Simulation summary

At the HSE06+D3(BJ) level, HfTiS3Se (Cm) shows a calculated smallest direct gap of 0.871 eV.
According to DFT-PBEsol, wurtzite gallium monoarsenide has a calculated smallest direct gap of 0.436 eV. Measurements on GaAs (F-43m) find a band gap of 1.42 eV (300 K, bulk).
According to hybrid DFT (HSE06), dilithium sulfide (No. 62) (-0.5% biaxial strain in the (100) plane) has a calculated smallest direct gap of 5.165 eV.
According to WC, KLiPdF6 (No. 149) has a calculated smallest direct gap of 2.350 eV.
According to hybrid DFT (HSE06), CdHgS2 (No. 26) (on the lattice of MgHgS2) has a calculated smallest direct gap of 1.400 eV.
According to optB88-vdW, karrooite (magnesium dititanate) has a calculated smallest direct gap of 2.836 eV. Measurements on it find a band gap of 3.6 eV (298 K).
At the DFT (r2SCAN) level, Ga2PAs (P3m1) (+0.5% biaxial strain in the (0001) plane) shows a calculated smallest direct gap of 1.197 eV. In the lab, GaP0.5As0.5 (alloy, F-43m) shows a smallest direct gap of 2.04 eV (polycrystal, 1e+17 carriers per cm³, 300 K, electroreflectance).
At the hybrid DFT (HSE06) level, Ba2BiNbO6 (No. 148) (-2% biaxial strain in the (0001) plane) shows a calculated smallest direct gap of 3.167 eV. In experiments on Ba2BiNbO6 (double perovskite, R-3), the smallest direct gap is 3.24 eV (film, UV-vis transmission and reflection).
According to DSH, pyrite FeS2 (Pa-3) (at 15 GPa) has a calculated smallest direct gap of 2.556 eV.
According to hybrid DFT (HSE06), GeSi7 (R3m) has a calculated smallest direct gap of 2.061 eV.
According to HSEsol, Ga3PAsN (No. 44) has a calculated smallest direct gap of 0.579 eV.
At the GW (G₀W₀@PBEsol) level, TiSi2C3 (No. 156) (at 5 GPa) shows a calculated smallest direct gap of 1.857 eV.
At the hybrid DFT (HSE06) level, bismuth sulphide (No. 167) (+1.6% uniaxial strain along [0001]) shows a calculated smallest direct gap of 1.888 eV, an energy relative to the unstrained cell of 0.634 meV/atom and a uniaxial stress, positive in tension of 0.464 GPa. Measurements on Bi2S3 (Pnma) find a smallest direct gap of 1.7 eV (electrodeposited film).
According to hybrid DFT (HSE06), Ag2Se (Cmcm) (on the lattice of Ag2S) (remark: doubtful: it relaxed to a cell whose proportions differ from the given one's by over 8%) has a calculated smallest direct gap of 1.601 eV. In the lab, unstrained Ag2Se (P212121) shows a band gap of 0.15 eV.
According to hybrid DFT (HSE06), Ag2CdGeTe2Se2 (No. 5) (-1.5% biaxial strain in the (100) plane) has a calculated smallest direct gap of 0.752 eV, an energy relative to the unstrained cell of 1.971 meV/atom and a mean in-plane stress, positive in tension of -0.729 GPa.
According to HSE12s, Ge4SSeTe2 (R3m) has a calculated smallest direct gap of 0.919 eV and a hole mass (harmonic mean over directions) of 0.314 m_e.
According to DFT-PBEsol, BeZn3SeTe3 (No. 8) has a calculated smallest direct gap of 1.059 eV.
According to rMGGAC, MgLa2HfO6 (No. 146) has a calculated smallest direct gap of 5.347 eV.
At the AM05 level, SrNb2O6 (C2/m) shows a calculated smallest direct gap of 3.482 eV. Experimentally, SrNb2O6 (P21/c) has a band gap of 4.18 eV (powder, UV-vis diffuse reflectance absorption edge).
According to hybrid DFT (HSE06), Sb4AlNAs4 (No. 82) (+1% uniaxial strain along [110]) (remark: doubtful) has a calculated smallest direct gap of 0.579 eV.
At the hybrid DFT (HSE06) level, MgZrN2 (No. 166) (+2% biaxial strain in the (0001) plane) shows a calculated smallest direct gap of 3.174 eV.
At the rVV10 level, Sn2PtS4Se2 (No. 12) (+0.5% biaxial strain in the (100) plane) (remark: doubtful: the gap is so narrow that the bands may be crossed or inverted) shows a calculated smallest direct gap of 0.703 eV.
According to r2SCANh, Y2In2GaN5 (No. 166) (-0.75% biaxial strain in the (10-10) plane) has a calculated smallest direct gap of 2.528 eV, an energy relative to the unstrained cell of 1.331 meV/atom and a mean in-plane stress, positive in tension of -2.324 GPa.
According to PBEsol+D3(BJ), strontium disulfide (No. 71) has a calculated smallest direct gap of 1.491 eV.